Computed values

crystal & symmetry & case & measured & method & remark & result \\
\hline
rhombohedral Sn$_{3}$PtS$_{8}$ & R-3m & - & - & PBEsol & - & effective mass of electrons 0.48 mₑ \\
Na$_{2}$S$_{2}$ScSe$_{2}$Y & #10 & - & - & r2SCAN & doubtful & effective mass of electrons 0.65 mₑ \\
tetragonal ZrGeO$_{4}$ & I4$_{1}$/a & - & highest zone-centre phonon 802 cm⁻¹ (powder, Raman spectroscopy) & PBEsol & without LO-TO splitting & highest optical phonon frequency at Γ 766 cm^-1 \\
Si5C3Ge2 & I-4m2 & -0.8% biaxial strain in the (001) plane & - & HSE06 & - & density of states N(E) averaged over approximately E$_{F}$ ± 0.2 eV 0.141 states/eV per atom; mean biaxial stress (tension positive) -1.583 GPa \\
trigonal Y$_{2}$O$_{2}$Se & P-3m1 & -2% uniaxial strain along [11-20] & - & HSE06 & - & calculated minimum direct band gap 3.323 eV \\
rhombohedral CdSrAg$_{2}$Cl$_{6}$ & R3 & - & - & MS1 & - & atomic volume 27 Å³ per atom \\
SiSn & P3m1 & - & - & PBEsol & - & heat of formation 0.1 eV/atom \\
monoclinic VZrHf$_{2}$N$_{2}$ & Pm & - & - & HSE06 & doubtful: it includes the strain energy of another functional's geometry & heat of formation -1.1 eV/atom \\
rhombohedral H$_{4}$GeNCl$_{3}$ & R3 & at 0.5 GPa & - & PBEsol+D3(BJ) & - & calculated minimum direct band gap 1.931 eV \\
Mg2InNbO6 & R3 & on the lattice of Mg2LaNbO6 & - & HISS & - & calculated minimum direct band gap 5.864 eV \\
monoclinic Sn$_{3}$ScLu$_{2}$O$_{6}$ & C2/m & - & - & SevenNet-l3i5 (machine-learned potential) & - & B$_{0}$ 106 GPa \\
monoclinic Ba$_{2}$N$_{2}$H & C2/c & - & - & PET-OMat-S (machine-learned potential) & - & atomic volume 22 Å³ per atom \\
tetragonal ReLi$_{3}$O$_{4}$ & I-42m & at 5 GPa & - & HSE06 & - & atomic volume 10 Å³ per atom \\
orthorhombic In$_{2}$ScN$_{3}$ & Imm2 & - & - & PBEsol & - & heat of formation -0.6 eV/atom \\
rhombohedral Sn$_{3}$SiO$_{8}$ & R-3 & - & - & HLE17 & - & effective mass of electrons 0.21 mₑ \\
Cl$_{6}$Cs$_{2}$GeZn & Fm-3m & - & - & LDA & - & hole conductivity effective mass (directional harmonic mean) 0.554 mₑ; VRH shear modulus G 21.29 GPa; Hill Young's modulus E$_{H}$ 54.85 GPa; polycrystalline Poisson's ratio ν (Hill average) 0.288; speed of sound (longitudinal, polycrystalline) 4.199 km/s \\
orthorhombic TaKO$_{3}$ & Cmmm & - & TaKO3 (Pm-3m): smallest direct gap 4.35 eV (single crystal, spectroscopic ellipsometry) & HSE03 & - & calculated minimum direct band gap 4.082 eV \\
monoclinic Ca$_{2}$SiSe$_{5}$ & Cm & - & - & SevenNet-l3i5 (machine-learned potential) & - & heat of formation -1.1 eV/atom \\
Sn3SiGe4 & Cm & +3% uniaxial strain along [001] & - & PBEsol & - & atomic volume 27 Å³ per atom \\
K2Ca2SbBi & P4mm & - & - & HSE06 & doubtful & hole conductivity effective mass (directional harmonic mean) 1.885 mₑ \\
monoclinic Sn$_{2}$HfS$_{5}$Se & Cm & -4.5% uniaxial strain along [001] & - & r2SCAN+D3(BJ) & - & lowest q = 0 optical phonon frequency ν$_{opt}$ (minus sign if imaginary) 39.54 cm^-1 \\
orthorhombic MoW$_{2}$Zr$_{2}$Ta & Amm2 & - & - & GAM & - & heat of formation 0.2 eV/atom \\
orthorhombic GaIn$_{2}$BSb$_{3}$P & Pmm2 & - & - & optB88-vdW & - & density of states N(E) averaged over approximately E$_{F}$ ± 0.4 eV 0.080 states/eV per atom \\
monoclinic Ti$_{2}$HfGeO$_{8}$ & P2/m & - & - & MACE-MPA-0 (machine-learned potential) & - & heat of formation -2.9 eV/atom \\
orthorhombic Pb$_{2}$Hg$_{2}$Te$_{3}$Se & Fmm2 & - & - & SCAN & doubtful: it includes the strain energy of another functional's geometry & energy relative to the composition-weighted average of HgPbSe$_{2}$ and HgPbTe$_{2}$ in their P-4m2 forms 0.657 meV per atom \\
monoclinic SnGe$_{3}$SeTe$_{3}$ & Pm & -1.5% biaxial strain in the (001) plane & - & LDA & - & atomic volume 25 Å³ per atom \\
β-MoB & Cmcm & - & - & PBEsol & - & density of states N(E) averaged over approximately E$_{F}$ ± 0.2 eV 0.446 states/eV per atom; Fermi-surface average of v$_{F}$ 5.904 10⁵ m/s \\
Cs3KAuI2Cl & Pm & - & - & r2SCAN & doubtful & hole conductivity effective mass (directional harmonic mean) 1.670 mₑ \\
monoclinic Ag$_{4}$KCsRb$_{2}$S$_{4}$ & C2/m & +2% biaxial strain in the (100) plane, other dimensions held & - & r2SCAN & - & lowest q = 0 optical phonon frequency ν$_{opt}$ (minus sign if imaginary) 44.53 cm^-1 \\
tetragonal CuNiRhTa & I-4m2 & - & - & PBEsol & - & lowest q = 0 optical phonon frequency ν$_{opt}$ (minus sign if imaginary) 148.5 cm^-1 \\
hexagonal VRbI$_{3}$ & P6$_{3}$/mmc & - & - & LDA+U & not the ground state; doubtful & effective mass of electrons 0.63 mₑ \\
monoclinic VNb$_{3}$O$_{10}$ & Pm & - & - & rVV10 & - & lowest q = 0 optical phonon frequency ν$_{opt}$ (minus sign if imaginary) -93.90 cm^-1 \\